| Formula | Space group | Case | Method | Remark | Theoretical band gap [eV] | experiment |
|---|---|---|---|---|---|---|
| Hg2Zn3S5 | R3m | -3% uniaxial strain along [1-100], other dimensions held | DFT (LDA) | - | 0.43 | - |
| SrMgAg5 | I-4m2 | +1% biaxial strain in the (001) plane, other dimensions held | DFT-PBEsol | - | 0.00 | - |
| CoTeO | P4/nmm | - | DFT-r2SCAN | - | 0.00 | - |
| TaFeNi2 | I4/mmm | - | PBEsol+DMFT | - | 0.00 | - |
| Ni2CoWMoSi4 | P1 | - | HSEsol+SOC | - | 0.00 | - |
| β-lead monoxide | Pbcm | external pressure of 2 GPa | DD-RSH-CAM | - | 3.08 | PbO (orthorhombic beta, Pbcm) at ambient pressure: band gap 2.5 eV |
| Pb4Se3Te | - | sheet | GW (G₀W₀@r2SCAN) | - | 1.98 | - |
| Ga3HgIr4 | P4/mmm | - | DFT-HSE06 | - | 0.00 | - |
| Sn2TiTaSe8 | C2/m | - | DFT-PBEsol | - | 0.00 | - |
| Sb2AsTe | R-3m | - | mTASK | - | 0.00 | - |
| Lu3Y2LaO9 | Cm | - | DFT-r2SCAN | - | 4.24 | - |
| Ga6Ca4O12S | I-43m | - | DFT-HSE06 | - | 4.21 | - |
| Ag4AlSnSb2 | P-4m2 | - | DFT-HSE06 | - | 0.00 | - |
| triuranium octaoxide (U3O8) | Cmmm | - | DFT-PBEsol | doubtful | 0.00 | U3O8 (Amm2): band gap 1.89 eV (film, UV-vis spectroscopy) |
| CuAl2 | P-3m1 | - | DFT-HSE06 | - | 0.00 | CuAl2 (CuAl2 type, I4/mcm): band gap 0 eV (a metal, no gap) |
| HfAg2Br5I | I4mm | - | M11 | - | 7.44 | - |
| Mn2B3 | Cmcm | spins ferromagnetic | HSE12s | - | 0.00 | - |
| Mo4NbAl3 | P4/mmm | -0.5% equibiaxial strain in (100) | DFT (LDA) | - | 0.00 | - |
| Zn3Hg3Se4Te2 | P3m1 | uniaxial [0001] strain of -4.5%, laterally clamped | DFT-r2SCAN | doubtful | 0.20 | - |
| InAl2As3 | Cmc2_1 | -0.75% [001] uniaxial strain | DFT-HSE06 | - | 2.01 | - |
| WRu3Ge4 | R3 | - | DFT-HSE06 | - | 0.00 | - |
| Ga4Ir2Sc | R-3m | - | HSE12s | - | 0.00 | - |
| Ga3CuBa | I4mm | (001) plane strained biaxially by +2.4%, remaining dimensions unchanged | DFT-r2SCAN | - | 0.00 | - |
| Ba2TaO4 | I4/mmm | - | r2SCAN+rVV10 | - | 0.00 | - |